First-principles data

melilite-type Ba2FeO7Si2
functional: r²SCAN
net spin moment: 0.0 μ_B/atom
experiment: saturation moment per atom 0.3217 μB (tetragonal melilite, single crystal, 0.6 K, pulsed-field magnetization)

Fe7Pt [Cmmm]
functional: SCAN
net spin moment: 2.4 μ_B/atom

AlCe2O6Ti [P4/mmm, no. 123]
functional: GGA-PBEsol
net spin moment: 0.3 μ_B/atom

Nb3Se8V [P3m1, no. 156]
functional: RPBE
net spin moment: 0.1 μ_B/atom

B4Co3Mn3O12 [R3, no. 146]
functional: PBE+U
net spin moment: 0.3 μ_B/atom

Ba2O6RuTi [P4/mmm, no. 123]
functional: r2SCAN+rVV10
remark: doubtful
net spin moment: 0.2 μ_B/atom

AuNa4O5V [Cmcm, no. 63]
functional: r²SCAN
net spin moment: 0.2 μ_B/atom

Na2CoPbO4 [C2/m]
functional: GGA-PBEsol
net spin moment: 0.4 μ_B/atom

BCoNi [Ima2, no. 46]
functional: r²SCAN
net spin moment: 0.5 μ_B/atom

Mn2P2S3Se3 [R3]
functional: HSE
net spin moment: 0.0 μ_B/atom

Co4NiPd3 [Amm2, no. 38], -3% biaxial strain in the (001) plane, other dimensions held
functional: WC
net spin moment: 1.1 μ_B/atom

CoMnNi3Pd3 [P-4m2, no. 115], +2% uniaxial strain along [001]
functional: MS2
net spin moment: 1.1 μ_B/atom

Al8Fe4Gd [I4/mmm, no. 139]
functional: r²SCAN
net spin moment: 1.1 μ_B/atom

BaMn2O8P2 [P-3, no. 147]
functional: r²SCAN
net spin moment: 0.0 μ_B/atom

MnNiRhSi [F-43m, no. 216]
functional: RPBE
net spin moment: 1.1 μ_B/atom

Ba2MnO6Ti [P4/mmm, no. 123]
functional: LDA
remark: not the ground state
net spin moment: 0.3 μ_B/atom

Li2Ni3C [P4332]
functional: GGA-PBE
net spin moment: 0.0 μ_B/atom

barium iron tantalate (Ba2FeTaO6) [P4/mmm, no. 123]
functional: GGA-PBE
net spin moment: 0.4 μ_B/atom

BNi2W4 [Fd-3m, no. 227]
functional: GGA-PBE
net spin moment: 0.0 μ_B/atom

Ga2O6ScTi [R3, no. 146]
functional: GGA-PBE
net spin moment: 0.1 μ_B/atom

Fe2MnPd [P-6m2, no. 187], on the lattice of MnFe2Co
functional: GGA-PBE
remark: doubtful
net spin moment: 0.2 μ_B/atom

K2NiO2 [I4/mmm], -2% biaxial strain in the (001) plane
functional: PBE+U
net spin moment: 0.4 μ_B/atom

FeMnNi5Pd [P4/mmm, no. 123]
functional: GGA-PBEsol
net spin moment: 1.2 μ_B/atom

Co2GeV [Fm-3m, no. 225], at 12 GPa
functional: GGA-PBEsol
net spin moment: 0.6 μ_B/atom